Calculated properties

Formula; Symmetry; Case; Functional; Remark; Result; lab value
Au2Pb; No. 227; (001) in-plane biaxial strain of -0.8%; PBEsol; -; computed electronic band gap 0.00 eV; unstrained Au2Pb (Fd-3m): band gap 0 eV (a metal, no gap)
O'3-sodium nickel dioxide; -; (001) in-plane biaxial strain of -1.2%; r2SCAN; -; total magnetic moment per atom 0.25 μB/atom; -
BiSeCl; Pnma; at 3 GPa; PBE; doubtful: the cell's symmetry or starting geometry may have kept it from a lower structure; "lattice parameter a 13.13 Å; lattice parameter b 4.042 Å; c 6.577 Å; volumetric mass density 6.151 g/cm³; average nearest-neighbor distance 2.837 Å; minimum distance from Bi to its nearest neighbors 2.819 Å"; -
La2FeAlO6; No. 225; -; PBEsol+U; -; largest local spin magnetic moment μ_spin 4.272 Bohr magnetons; -
Pb3ZrNb2O9; No. 99; -; PBEsol; -; "lattice parameter a 4.079 Å; c 12.29 Å; volumetric mass density 8.464 g/cm³; average nearest-neighbor distance 2.144 Å; minimum distance from O to its nearest neighbors 1.961 Å; distance from oxygen to the furthest atom in its first coordination sphere 2.187 Å"; -
NiSBr; No. 59; -; PBE+D2; -; DOS within ~0.2 eV of E_F 0.549 states/eV per atom; -
β-trisilicon tetranitride; -; +2% [11-20] uniaxial strain; PET-MAD-S 1.6 (machine-learned potential); -; mean atomic volume 10.5 Å³/atom; unstrained Si3N4 (P63/m): volume 10.39 Å³/atom (200 K, diffraction)
ordered K0.5Na0.5F; No. 166; -; PBEsol; -; mean atomic volume 15.4 Å³/atom; -
PbSiCSn; No. 156; -; PBE; -; formation energy from the elements 0.63 eV atom⁻¹; -
HfSn3S8; No. 166; -1.5% [1-100] uniaxial strain; HSE06@PBE; -; computed E_g (direct) 1.523 eV; -
SrCaRu2O6; Amm2; +1.6% uniaxial strain along [001]; PBEsol; -; "strain-induced change in total energy 1.248 meV/atom; σ_uniaxial (tensile > 0) 2.544 GPa"; -
CdHgSSe; Pmm2; +3.6% biaxial strain in the (001) plane, other dimensions held; HSE06; -; computed E_g (direct) 0.708 eV; -
NaLaSn2O6; No. 121; -; SevenNet-l3i5+D3(BJ) (machine-learned potential); -; mean atomic volume 13.1 Å³/atom; -
cinnabar-type mercury(II) telluride; -; -; r2SCAN; -; "lattice parameter a 4.675 Å; c 10.39 Å; volumetric mass density 8.316 g/cm³; average nearest-neighbor distance 2.716 Å; minimum distance from Hg to its nearest neighbors 2.716 Å; distance from mercury to the furthest atom in its first coordination sphere 2.716 Å"; HgTe (F-43m): density 8.17 g/cm³
MnCoNi2; No. 47; -; PBEsol; not the ground state; mean atomic volume 10.8 Å³/atom; -
MnFe2Ga; No. 139; (001) in-plane biaxial strain of +1.5%; MACE-MPA-0 (machine-learned potential); -; mean atomic volume 12.0 Å³/atom; -
MnFeNi6; P4/mmm; -; vdW-DF; -; total magnetic moment per atom 1.20 μB/atom; -
caesium manganese chloride; No. 166; +3% [1-100] uniaxial strain; PBEsol; not the ground state; "largest local spin magnetic moment μ_spin 4.424 Bohr magnetons; strain-induced change in total energy 1.977 meV/atom; σ_uniaxial (tensile > 0) 0.837 GPa"; -
Ba2GaTaO6; P4/mmm; -; PBE; -; formation energy from the elements -2.69 eV atom⁻¹; -
Sc2Ge2Se5; No. 164; -; rev-vdW-DF2; -; formation energy from the elements -1.04 eV atom⁻¹; -
PtSn3P2; No. 1; (001) in-plane biaxial strain of -2.4%; PET-MAD-S 1.6 (machine-learned potential); -; "strain-induced change in total energy 11.63 meV/atom; average in-plane stress (tensile positive) -3.400 GPa"; -
Hg2TeS; P-4m2; -; PBEsol; -; "volumetric mass density 7.788 g/cm³; average nearest-neighbor distance 2.644 Å; lattice parameter a 4.397 Å; c 6.186 Å; average distance from the Hg site to its 4 nearest neighbors 2.691 Å"; -
GaAlO3; R3m; -0.8% biaxial strain in the (11-20) plane; PBEsol; -; "lattice parameter a 3.064 Å; c 17.40 Å; volumetric mass density 5.058 g/cm³; average nearest-neighbor distance 1.878 Å; minimum distance from O to its nearest neighbors 1.774 Å; distance from oxygen to the furthest atom in its first coordination sphere 2.044 Å"; -
ordered SnGe1.5Si0.5N4; No. 8; +2.4% [001] uniaxial strain; PBEsol; -; mean atomic volume 10.9 Å³/atom; -